DFT results

crystal & space group & case & functional & remark & result & lab value \\
\hline
tetragonal intermetallic TiCuAl$_4$ & I-4m2, tetragonal & Pd substituting for Cu (Pd$_{\mathrm{Cu}}$), on 1 of 4 sublattice sites & revPBE & - & density of states N(E) averaged over approximately E$_F$ ± 0.4 eV 0.420 states/eV per atom & - \\
(010)-oriented orthorhombic intermetallic W$_3$Mo$_2$ surface & Fmmm, orthorhombic & 4.5 Å thick & r²SCAN & - & density of states N(E) averaged over approximately E$_F$ ± 0.2 eV 0.917 states/eV per atom & - \\
A15 SnV$_3$ & Pm-3n, cubic & Pb substituting for Sn (Pb$_{\mathrm{Sn}}$), dopant: Pb, 25% & MS2 & doubtful & density of states N(E) averaged over approximately E$_F$ ± 0.4 eV 1.073 states/eV per atom & - \\
trigonal Ba$_2$SbI & P3m1, trigonal & neutral Sb-on-I antisite (Sb$_{\mathrm{I}}$), 36-atom supercell, elemental reference states & GGA-PBEsol & - & ΔE$_f$ 3.93 eV & - \\
tetragonal magnesium zinc oxide MgZnO$_2$ & P4/mmm, tetragonal & N substituting for O (N$_{\mathrm{O}}$) (next to 4 Mg and 2 Zn), on 1 of 16 sublattice sites & r²SCAN & - & M$_{tot}$ per cell 1 μB; maximum spin magnetic moment on a single atom 0.403 μB & - \\
trigonal Si$_3$Ge$_2$Sn & P3m1, trigonal & - & r²SCAN & - & a-axis lattice constant 4.032 Å; lattice parameter c 9.889 Å; ρ$_{calc}$ 4.152 g/cm3; average nearest-neighbor distance 2.410 Å; smallest separation between two non-hydrogen atoms 2.338 Å & - \\
(100)-oriented orthorhombic intermetallic TiCu surface & Pnma, orthorhombic & 5.2 Å thick & PET-OMAD-S (machine-learned potential) & - & specific surface energy 1.94 J m⁻² & - \\
hexagonal BN (boron nitride) & P-6m2, hexagonal & - & HSE06@PBE & - & computed E$_{gap}$ 5.64 eV & optical gap = 6.04 eV (deep-UV cryogenic micro-photoluminescence of the exciton) \\
rhombohedral GeSi$_3$ & R3m, rhombohedral & - & GGA-PBE & - & a-axis lattice constant 3.920 Å; lattice parameter c 19.19 Å & - \\
tetragonal LiF (lithium fluoride) & I4/mmm, tetragonal & neutral F vacancy (V$_{\mathrm{F}}$), biaxially strained by +0.5% in the (001) plane, cell of 32 atoms & PBE+D4 & - & M$_{tot}$ per cell 0.938 μB; maximum spin magnetic moment on a single atom 0.207 μB & - \\
trigonal ZrHf$_3$S$_4$Se$_4$ & P3m1, trigonal & free-standing 2D crystal, 1L nanosheet & DFT-LDA & - & computed E$_{gap}$ 0.50 eV & - \\
orthorhombic CdAl$_2$O$_4$ (cadmium aluminate) & Cmcm, orthorhombic & - & SevenNet-0 (machine-learned potential) & - & B$_0$ 182 GPa & - \\